At the DFT-PBE level, LiScN₂Br₂ (P2₁/c, #14) shows a volume of 23.9 Å³ per atom.
At the SevenNet-0 (machine-learned potential) level, MnZn₄S₅ (P3m1, #156) (P3m1 order with 10% unlike pairs) shows a volume of 20.6 Å³ per atom.
Experimentally, NiAl (Pm-3m) has a volume of 11.96 Å³/atom (diffraction). According to PBE+SOC, B2 nickel monoaluminide has a volume of 12.1 Å³ per atom.
According to PET-OMat-S (machine-learned potential), Ge₅SSe₂Te₂ (Cm, #8) has a volume of 25.3 Å³ per atom.
At the DFT-PBEsol level, trizinc diantimonide (P4₂/nmc, #137) shows a volume of 24.1 Å³ per atom.
According to DFT (LDA), Li₂TaNbO₆ (R3, #146) has a volume of 10.2 Å³ per atom.
According to DFT-PBEsol, TiAl₃C₃ (P6₃/mmc, #194) has a volume of 10.9 Å³ per atom.
At the DFT-PBE level, ditungsten carbide (Pbcn, #60) shows a volume of 12.6 Å³ per atom.
At the SevenNet-l3i5 (machine-learned potential) level, TiMo₂C₃ (P6̄m2, #187) (+3% biaxial strain in the (0001) plane) shows a volume of 10.9 Å³ per atom.
According to rigid-ion Morse (force field), Mg₃SiO₅ (R3m, #160) has a volume of 11.6 Å³ per atom.
At the PET-MAD-S 1.6 (machine-learned potential) level, Cu₂Sc₂S₃Se (C2, #5) (at 1 GPa) shows a volume of 21.3 Å³ per atom.
According to DFT (LDA), Sn₅S₈Se₂ (P3̄m1, #164) (P-3m1 order with 10% unlike pairs) has a volume of 22.4 Å³ per atom.
At the PET-OMAD-S (machine-learned potential) level, Ta₂Si₃C₅ (I4̄m2, #119) (+1.6% biaxial strain in the (001) plane) shows a volume of 12.0 Å³ per atom.
At the DFT-PBE level, Cu₂InGaS₄ (I4̄, #82) shows a volume of 20.9 Å³ per atom.
According to PET-OMat-S (machine-learned potential), Ta₃Mn₃Sb₂ (Pmm2, #25) (-1.2% biaxial strain in the (010) plane) has a volume of 16.6 Å³ per atom.
When unstrained Ta2O5 (Pmmm) is measured, the volume is 12.73 Å³/atom (diffraction). At the DFT-PBE level, Ta2O5 (Cmmm) (+1% uniaxial strain along [010]) shows a volume of 14.2 Å³ per atom.
At the DFT (LDA) level, KCdSb (P63mc) shows a volume of 36.6 Å³ per atom.
According to DFT-PBEsol, CaLa₂NbO₆ (P2₁/c, #14) has a volume of 13.8 Å³ per atom.
Experiment gives MgY (Pm-3m) a volume of 27.65 Å³/atom (diffraction). At the DFT-r2SCAN level, MgY (P6̄m2, #187) shows a volume of 28.7 Å³ per atom.
According to PET-OMat-S (machine-learned potential), NbZr₂O₆ (P3̄m1, #164) (+0.5% biaxial strain in the (11-20) plane) has a volume of 11.1 Å³ per atom.
According to PET-MAD-S 1.6 (machine-learned potential), ScIn₂YN₄ (P3m1, #156) has a volume of 15.8 Å³ per atom.
At the DFT-r2SCAN level, HfMoN₂ (P3̄m1, #164) (+0.8% biaxial strain in the (11-20) plane) shows a volume of 11.0 Å³ per atom.
At the DFT-PBE level, Na2FeO4 (Cmcm) shows a volume of 14.2 Å³ per atom.
According to DFT-PBE, AgScSe₂ (I4₁/amd, #141) has a volume of 22.7 Å³ per atom.
In experiments on unstrained ZnTe (F-43m), the volume is 28.22 Å³/atom (diffraction). At the PET-MAD-S 1.6 (machine-learned potential) level, zinc telluride (P6₃mc, #186) (+1% uniaxial strain along [0001]) shows a volume of 28.7 Å³ per atom.
In experiments on TiO2 (P42/mnm) at ambient pressure, the volume is 10.41 Å³/atom (diffraction). At the DFT-PBE level, titanium dioxide (P6₂22, #180) (at 6 GPa) shows a volume of 18.7 Å³ per atom.
According to DFT-PBEsol, Hf2Mo3C5 (R-3m) has a volume of 10.9 Å³ per atom.
According to SevenNet-l3i5 (machine-learned potential), Ga2InAl2N5 (R3m) (-2% biaxial strain in the (0001) plane) has a volume of 9.6 Å³ per atom.
At the MACE-MPA-0 (machine-learned potential) level, Bi₇Sb (R3m, #160) (-1% uniaxial strain along [0001]) shows a volume of 36.4 Å³ per atom.
According to DFT-r2SCAN, TiTaCoAl₃ (Amm2, #38) (+2.25% biaxial strain in the (010) plane) has a volume of 15.0 Å³ per atom.
According to DFT-PBEsol, MgHf₂O₅ (Cmcm, #63) (+1.5% uniaxial strain along [001]) has a volume of 13.2 Å³ per atom.
According to DFT-PBEsol, MgCdGe₂O₄ (P4mm, #99) has a volume of 15.1 Å³ per atom.